Computed values

formula; symmetry; case; functional; remark; result; measured
ordered Cd0.5Zn0.5S0.5Se0.5; Pmm2; +0.8% biaxial strain in the (001) plane; DFT-PBE; -; volume 25 Å³/atom; -
sodium ferrite; R-3m; spins ferromagnetic; DFT (LDA); -; "lattice constant a 2.855 Å; lattice constant c 15.22 Å; density 5.140 g/cm³; mean distance to the nearest neighbour 2.004 Å"; "NaFeO2 (F5_1 type, R-3m): a = 3.03, c = 15.96 Å; NaFeO2 (phase not stated): density 4.05 g/cm³"
PdCuIn4; I422; -; DFT-PBE; doubtful: it includes the strain energy of another functional's geometry; energy of formation -0.2 eV/atom; -
cadmium selenogallate; I-4; on the lattice of CdGa2S4; DFT-PBEsol; -; "shear modulus (Hill average) 22.31 GPa; Young's modulus (Hill average) 60.46 GPa; elastic constant C11 92.13 GPa; elastic constant C12 48.03 GPa; elastic constant C13 66.15 GPa"; -
Ta3Si4C5Ge2; Cm; -; DFT-r2SCAN; -; volume 14 Å³/atom; -
14H-carborundum; -; +1.5% biaxial strain in the (10-10) plane; DFT-PBEsol; -; calculated band gap 1.5 eV; unstrained SiC (phase not stated): band gap 2.86 eV (indirect)
barium metatitanate; Pm; -; PBE+U; -; volume 13 Å³/atom; BaTiO3 (R3m): volume 12.84 Å³/atom (diffraction)
PtAg3; Cmmm; on the lattice of CoAg3; DFT-PBEsol; -; "mean distance to the nearest neighbour 2.707 Å; mean distance from the Pt site to its 14 nearest neighbours 2.892 Å"; -
TiNbCN; R3m; -; DFT-PBEsol; -; energy of formation -1.2 eV/atom; -
ordered AlSe0.75S0.25; P3m1; -1.5% biaxial strain in the (0001) plane; PBE+D3(BJ); -; "hole mass (harmonic mean over directions) 0.474 m_e; energy relative to the unstrained cell 4.187 meV/atom; mean in-plane stress, positive in tension -1.885 GPa"; -
PbAl2ZrO6; P4/mmm; on the lattice of BaAl2ZrO6; DFT-PBE; -; hole mass (harmonic mean over directions) 2.191 m_e; -
In3GaTe4; -; sheet, +3% biaxial strain in its plane; PET-OMAD-S+D3(BJ) (machine-learned potential); -; "energy relative to the unstrained cell 11.65 meV/atom; mean in-plane stress, positive in tension 1.545 N/m"; -
ordered Sn0.125Si0.375Ge0.5; I-42m; +1.2% shear strain between [001] and [110]; GFN1-xTB (tight binding); doubtful: the gap is so narrow that the bands may be crossed or inverted; calculated band gap 0.1 eV; -
HfMo2N3; P63/mmc; +2% biaxial strain in the (11-20) plane; PET-OMat-S (machine-learned potential); -; "energy relative to the unstrained cell 16.46 meV/atom; mean in-plane stress, positive in tension 12.10 GPa"; -
RuSi; P63/mmc; at 4.5 GPa; DFT-PBE; -; "density of states within about 0.2 eV of the Fermi level 0.518 states/eV per atom; enthalpy relative to the P213 structure 269.4 meV/atom"; -
ordered SnS1.5Se0.5; P3m1; -0.75% biaxial strain in the (0001) plane; PET-OMAD-S+D3(BJ) (machine-learned potential); -; volume 22 Å³/atom; -